DFT results

Task: estimate the DFT-PBEsol result for α-V2O5 ((100) biaxial strain, ε = +1%).
Answer: longest O–X distance (X = first-shell neighbor) 2.044 Å and lattice strain Δd/d0 of the (100) planes -0.584 %

Q: What does DFT-PBE give for ScYO3 in P63/mmc, hexagonal ((10-10) plane strained biaxially by +2.4%, remaining dimensions unchanged)?
A: The elastic strain energy is 15.19 meV/atom and the direction-averaged in-plane stress σip (positive for tension) is 7.256 GPa.

Q: What does DFT-PBE give for TaLuO4 in P-4m2, tetragonal (remark: doubtful)?
A: The CBM effective mass is 0.70 m_0.

Task: estimate the PET-OMAD-S (machine-learned potential) result for AlGaN2 in P3m1, trigonal.
Answer: mean atomic volume 10.9 Å^3/atom

Q: What does DFT-PBEsol give for Cu2InGaO4 in Imm2?
A: The mean atomic volume is 12.2 Å^3/atom.

Task: estimate the DFT-PBEsol result for SnZrSrPbO6 in P4/mmm, tetragonal.
Answer: mean atomic volume 13.8 Å^3/atom

Task: estimate the SevenNet-l3i5 (machine-learned potential) result for Ta2O5 in Cmmm.
Answer: mean atomic volume 14.2 Å^3/atom
Measurements on Ta2O5 (Pmmm) find a volume of 12.73 Å³/atom (diffraction).

Q: What does GFN1-xTB (tight binding) give for GaIn4P4As in Imm2, orthorhombic?
A: The mean atomic volume is 25.8 Å^3/atom.

Q: What does DFT (LDA) give for InCuPt2 in P4/mmm, tetragonal?
A: The electronic DOS in a window of about ±0.2 eV centered on the Fermi energy is 0.243 states/eV per atom and the Fermi velocity averaged over the Fermi surface is 6.264 10⁵ m/s.

Task: estimate the PBEsol+D3(BJ) result for zinc-blende AlN.
Answer: K0 208 GPa
In the lab, AlN (hexagonal, P63mc) shows a bulk modulus of 207.9 GPa.

Task: estimate the LAK result for FeBi2ScO6 in R3, rhombohedral ((0001) plane strained biaxially by +2.25%, remaining dimensions unchanged) (remark: not the ground state).
Answer: magnetization M 0.50 Bohr magnetons per atom

Q: What does DFT-PBEsol give for CoVSi in F-43m, cubic ((001) biaxial strain, ε = -1%) (remark: doubtful)?
A: The CBM effective mass is 0.29 m_0.

Task: estimate the rev-vdW-DF2 result for B2NP in P3m1.
Answer: lattice constant a 2.662 Å, length of lattice vector c 14.11 Å, calculated density 2.554 g/cc and mean NN distance 1.717 Å

Q: What does SCAN give for VAlY2O7 in Cm, monoclinic (remark: doubtful)?
A: The CBM effective mass is 3.76 m_0.

Task: estimate the DFT-PBEsol result for CdPb2S2Se in P-3m1, trigonal.
Answer: heat of formation -0.52 eV per atom

Task: estimate the hybrid DFT (HSE06) result for PbMnSe2 in I41/amd.
Answer: theoretical VBM–CBM gap 1.05 eV

Q: What does DFT-PBEsol give for NbBiLi2O6 in R3, rhombohedral (+1.5% uniaxial deformation along [0001], cell otherwise fixed) (remark: doubtful)?
A: The direction-averaged hole mass mh (harmonic mean) is 2.466 m_0.

Task: estimate the DFT-PBEsol result for AlScYN3 in P2/c, monoclinic.
Answer: shortest Al–neighbor distance in the first coordination shell 2.055 Å and longest Al–X distance (X = first-shell neighbor) 2.275 Å

Task: estimate the WC result for NiK2O2 in I4/mmm, tetragonal.
Answer: largest on-site spin moment 1.257 μB

Task: estimate the DFT (LDA) result for BiP6 in C2/m (+1.5% uniaxial strain along [001]).
Answer: electronic DOS in a window of about ±0.2 eV centered on the Fermi energy 0.407 states/eV per atom

Q: What does MACE-MPA-0 (machine-learned potential) give for ScCu2GaO4 in P-3m1?
A: The mean atomic volume is 12.4 Å^3/atom.

Q: What does HSE06@PBE give for MoWO6 in Imma, orthorhombic?
A: The theoretical min. direct gap is 1.799 eV.

Task: estimate the DFT-PBEsol result for CaSrHf2O6 in P4/mmm.
Answer: mean atomic volume 13.5 Å^3/atom

Q: What does DFT-PBE give for Mg4ZnO5 in R-3m (+3% biaxial strain in the (10-10) plane)?
A: The lattice constant a is 3.010 Å, the length of lattice vector c is 38.05 Å, the calculated density is 3.964 g/cc, the mean NN distance is 2.111 Å, the shortest Zn–neighbor distance in the first coordination shell is 2.101 Å and the longest Zn–X distance (X = first-shell neighbor) is 2.247 Å.